First-principles data

| compound | symmetry | case | functional | remark | result | experiment |
|---|---|---|---|---|---|---|
| TiPt7Si5Ge3 | Pm | - | MS2 | doubtful: it includes the strain energy of another functional's geometry | formation energy -0.52 eV per atom | - |
| beta-N4Si3 | P63/m, no. 176 | under uniaxial strain of +1.2% in the [11-20] direction | GGA-PBE | - | calculated band gap 4.25 eV | unstrained N4Si3 (amorphous): band gap = 5.0 eV (298 K) |
| SnSiGe2 | P63mc | +1.6% biaxial strain in the (0001) plane, other dimensions held | DFT-LDA | - | density of states within about 0.2 eV of the Fermi level 0.045 states/eV per atom | - |
| CrCoSb4 | P2/m | - | PET-OMat-S (machine-learned potential) | - | formation energy 0.01 eV per atom | - |
| rhombohedral MgO3Sn | R32, no. 155 | - | GGA-PBEsol | - | formation energy -2.15 eV per atom | - |
| monoclinic GaInO6Sc2 | Cm, no. 8 | Cm-ordered, unlike-pair fraction 29% | GGA-PBE | - | volume 12.5 Å³ per atom | - |
| RuCo2Si6 | P-3m1 | - | r²SCAN | - | volume 13.3 Å³ per atom | - |
| WMoO6 | P4cc | - | GGA-PBEsol | doubtful | hole mass (harmonic mean over directions) 1.912 m_e | - |
| t-HfO2 | - | - | PET-OMat-S (machine-learned potential) | - | volume 11.2 Å³ per atom | HfO2 (P21/c): volume = 11.53 Å³/atom (diffraction) |
| hexagonal Ba3LaO9Ru2 | P63/mmc, no. 194 | - | GGA-PBE | - | magnetic moment 0.20 μB per atom | - |
| tetragonal O6PbSrTi2 | P4/mmm, no. 123 | uniaxial strain ∥ [001]: -3%, transverse dimensions constant | WC | - | calculated band gap 1.84 eV | Pb0.5Sr0.5TiO3 (alloy): optical gap = 3.55 eV (film) |
| tetragonal CaO4PbV | I4mm, no. 107 | - | revTPSS | - | calculated band gap 0.00 eV | - |